At the MS2 level, Ti5TaSb2 [P-4m2] (-1% uniaxial strain along [001]) (remark: doubtful: the average over energy may be far from the value at the Fermi level itself, and can even change the other way) shows a near-Fermi-level density of states (DOS, window half-width ≈ 0.2 eV) of 1.515 states/eV per atom.

At the r2SCAN+rVV10 level, Nb3VAu2 [Pm] shows a mean atomic volume of 17 Å^3/atom.

At the HSEsol level, AuPd4In [Cmmm] shows a near-Fermi-level density of states (DOS, window half-width ≈ 0.2 eV) of 0.249 states/eV per atom.

At the r2SCAN level, In3Al2N2Sb3 [R3m] shows a mean atomic volume of 24 Å^3/atom.

According to HSE06, Pd2AuAgSn4 [P-3m1] has a mean atomic volume of 21 Å^3/atom.

At the evGW@r2SCAN level, C7H10O5 [P1] shows a calculated VBM–CBM gap of 9.1 eV.

According to HSE06, ZrPtAl [P-62m] has a near-Fermi-level density of states (DOS, window half-width ≈ 0.2 eV) of 0.195 states/eV per atom.

At the PET-MAD-S 1.6 (machine-learned potential) level, BaCdPt [P4/nmm] shows a c44 of 22.19 GPa, a Hill-averaged Poisson ratio of 0.326, a polycrystalline longitudinal sound velocity of 2.704 km s⁻¹, an isotropic aggregate VS of 1.374 km s⁻¹ and a ΘD (elastic) of 152.2 K.

According to SevenNet-0 (machine-learned potential), Nb3CrAl2C2 [P3m1] has a c44 of 60.15 GPa, a Hill-averaged Poisson ratio of 0.352, a polycrystalline longitudinal sound velocity of 6.367 km s⁻¹, an isotropic aggregate VS of 3.040 km s⁻¹ and a ΘD (elastic) of 423.2 K.

According to r2SCAN, Ba2SrScO6 [Fm-3m] (6 GPa) has a mean atomic volume of 16 Å^3/atom.

According to LDA, cubic ZrCuF6 (remark: doubtful: the average over energy may be far from the value at the Fermi level itself, and can even change the other way) has a near-Fermi-level density of states (DOS, window half-width ≈ 0.2 eV) of 0.495 states/eV per atom.

According to MVS, Ag3Cu4 [I4/mmm] (-3% equibiaxial strain in (001), other strain components zero) has a near-Fermi-level density of states (DOS, window half-width ≈ 0.2 eV) of 0.276 states/eV per atom.

At the MACE-MPA-0 (machine-learned potential) level, Cu2ZnGeSTe3 [Cm] shows a mean atomic volume of 26 Å^3/atom.

According to r2SCAN, Sr3In2O6 [I4/mmm] (biaxially strained by -0.75% in the (001) plane) has an electron effective mass m* of 0.33 m0.

According to PBEsol, Cu2CdGeS2Te2 [Fmm2] (-0.75% [001] uniaxial strain) has an energy relative to the unstrained structure of 0.185 meV atom⁻¹ and an axial stress under uniaxial loading (tensile positive) of -0.295 GPa.

At the PBEsol level, Y5Mo2O12 [C2/m] (+1.5% [100] uniaxial strain) shows a net magnetization of 0.1 μB per atom.

At the LDA level, CdAlNO [Pmc21] shows a calculated VBM–CBM gap of 0.8 eV.

According to r2SCAN+D3(BJ), C5H5BrClN [Pca21] (1 GPa) has a lowest ω_opt(Γ) (< 0 if imaginary) of 12.20 cm-1.

According to HSE06, Al6AsS4 [Cmcm] has a calculated VBM–CBM gap of 0.0 eV.

According to r2SCAN+D3(BJ), niobium disulfide [P-6m2] (4 GPa) has a mean atomic volume of 19 Å^3/atom.

At the HSE06 level, BaSrCa4P4 [C2/m] shows a shortest Sr–neighbor distance in the first coordination shell of 3.333 angstrom and a first-shell Sr bond distance (max.) of 3.337 angstrom.

At the r2SCAN-L level, hexagonal Al4SiC4 (biaxially strained by -1% in the (0001) plane) shows a directionally averaged hole effective mass (harmonic mean) of 1.083 m0, an energy relative to the unstrained structure of 3.628 meV atom⁻¹ and a ⟨σ∥⟩ (tension positive) of -5.053 GPa.

At the PBEsol level, ZnTiCl6 [Fm-3m] shows a Hill-averaged Poisson ratio of 0.318, a polycrystalline longitudinal sound velocity of 5.378 km s⁻¹, an isotropic aggregate VS of 2.778 km s⁻¹ and a ΘD (elastic) of 309.6 K.

According to PBEsol, Ru3RhCo6 [P3m1] (+1.5% uniaxial strain along [1-100]) has a spin polarization near the Fermi level of -9.03 %, a maximum local spin moment of 1.683 Bohr magnetons and an axial stress under uniaxial loading (tensile positive) of 5.838 GPa.

According to HSE06, Zr2Co3Ni [R-3m] has a near-Fermi-level density of states (DOS, window half-width ≈ 0.2 eV) of 0.813 states/eV per atom.

According to r2SCAN, CuInTe2 [I-42d] (-2.25% uniaxial strain along [001], other dimensions held) has an energy relative to the unstrained structure of 3.506 meV atom⁻¹ and an axial stress under uniaxial loading (tensile positive) of -1.563 GPa.

According to r2SCAN+rVV10, C8H12P4 [P-1] (remark: doubtful) has a directionally averaged hole effective mass (harmonic mean) of 1.297 m0.

At the r2SCAN+D4 level, demicheleite-(Cl) (BiSCl) [Pnma] shows a mean atomic volume of 26 Å^3/atom. In the lab, it shows a volume of 25.79 Å³/atom (diffraction).

According to GW (G₀W₀@HSE06), TaOBr2I [C2/m] has a calculated min. direct gap of 3.310 eV.

According to LDA, Ba3Ta2O3S4 [P63] has an E_f of -2.5 eV per atom.

At the SevenNet-0 (machine-learned potential) level, magnesium zirconate [P4mm] shows an E_f of -2.7 eV per atom.

At the PBEsol level, Cs4CdSc2Cl12 [R-3m] shows a mean atomic volume of 29 Å^3/atom.